Crystal, Space group, Case, Method, Remark, Result, lab value
tetragonal FePt2Ni, P4/mmm, uniaxially strained by -1% along [001], SevenNet-0 (machine-learned potential), -, "energy relative to the unstrained structure 0.427 meV per atom; uniaxial stress (+ tensile, − compressive) -0.962 GPa", -
tetragonal Fe9Pt2Co, P4/mmm, -, DFT-PBEsol, -, magnetic moment per atom 2.25 μB/atom, -
orthorhombic Fe2PdPtNi4, Pmm2, -, optB88-vdW, -, electronic density of states near the Fermi level (within about 0.2 eV) 0.788 states/eV per atom; DOS spin polarization near E_F -61.22 %; largest local magnetic moment (spin contribution) 3.014 Bohr magnetons, -
monoclinic NaAgH2O2, Pm, -, DFT-PBE, -, electronic density of states near the Fermi level (within about 0.2 eV) 0.045 states/eV per atom, -
monoclinic ZrWMo2N4, P2/m, at 4.5 gigapascals, DFT (LDA), -, electronic density of states near the Fermi level (within about 0.2 eV) 0.447 states/eV per atom, -
PbS2O5, P21/c, -, DFT-PBE, -, calculated minimum direct band gap 3.676 eV, -
tetragonal Be3CaO4, I-42m, -, DFT-PBE, -, electron band mass 0.48 m0, -
monoclinic ordered Hf0.25Ti0.75C, C2/m, -, GFN1-xTB (tight binding), without LO-TO splitting, ω_max(Γ) 634 cm^-1, -
cubic MnFe, Pm-3m, uniaxially strained by +1.5% along [111], WC, -, magnetic moment per atom 1.51 μB/atom, -
BaSrZr2O6, Pmm2, -1.5% biaxial strain in the (001) plane, DFT-r2SCAN, -, energy relative to the unstrained structure 7.289 meV per atom; average in-plane stress (tensile positive) -5.301 GPa, -
cubic Ru3SnC, Pm-3m, -, optB86b-vdW, -, atomic volume 13.5 Å³ per atom, -
Bi2MnFeO6, P4/mmm, at 8 GPa, PW91, -, magnetic moment per atom 0.65 μB/atom, -
monoclinic Nb2S5, C2/m, -, SevenNet-l3i5 (machine-learned potential), without LO-TO splitting, ω_max(Γ) 492 cm^-1, -
Cd5S4Se, Imm2, -, DFT-PBEsol, -, atomic volume 25.5 Å³ per atom, -
tetragonal CuAlO2 (copper(I) aluminate), I-42d, "(001) biaxial strain, ε = +0.8%", rigid-ion Morse (force field), -, energy relative to the unstrained structure 0.422 meV per atom; average in-plane stress (tensile positive) 0.890 GPa, -
tetragonal HfNiZn5, P4/mmm, -, MACE-MPA-0 (machine-learned potential), -, formation enthalpy -0.19 eV/atom, -
orthorhombic ordered W0.75Mo0.25O3, Cmmm, -, DFT (LDA), -, formation enthalpy -2.41 eV/atom, -
Sr2MgWO6, I4/m, -, DFT (LDA), without LO-TO splitting, ω_max(Γ) 867 cm^-1, "highest zone-centre phonon = 857 cm⁻¹ (powder, Raman)"
trigonal InGa2N3, P3m1, -, PW91, -, calculated band gap 0.42 eV, -
monoclinic ordered Ge1.5Si1.5N4, Pm, "(100) biaxial strain, ε = +1.5%", DFT-PBE, -, calculated band gap 2.84 eV, -
NaLaRu2O6, P4/mmm, -, DFT-r2SCAN, -, electronic density of states near the Fermi level (within about 0.2 eV) 0.706 states/eV per atom; largest local magnetic moment (spin contribution) 0.000 Bohr magnetons, -
rhombohedral HgSiN2, R-3m, at 2.5 gigapascals, DFT-PBE, -, D_calc 9.797 g/cc; average distance from each atom to its closest neighbor 2.102 Å; min. NN distance for Hg 2.633 Å, -
orthorhombic Ba2CaTi3O9, Cmm2, -, MACE-MPA-0 (machine-learned potential), -, atomic volume 13.1 Å³ per atom, -
ordered Ge0.5Sn0.5I2, -, ultrathin sheet, PBEsol+D3, -, valence band maximum below the vacuum level 5.71 eV, -